Calculated properties

At the PET-OMat-S+D3(BJ) (machine-learned potential) level, LiPN2 (I-42d) shows an average volume per atom of 9.1 A^3/atom. When it is measured, the volume is 9.31 Å³/atom (diffraction).
At the EAM (force field) level, CoNiCuAl3 (Amm2, no. 38) shows an average volume per atom of 13.4 A^3/atom.
At the PET-MAD-S 1.6+D3(BJ) (machine-learned potential) level, ScVSi2 (Pmn21, no. 31) shows an average volume per atom of 14.9 A^3/atom.
According to PET-OMat-S (machine-learned potential), 9R-ZnS (R3m) has an average volume per atom of 20.2 A^3/atom. Experimentally, ZnS (10-layer polytype, P63mc) has a volume of 19.76 Å³/atom (diffraction).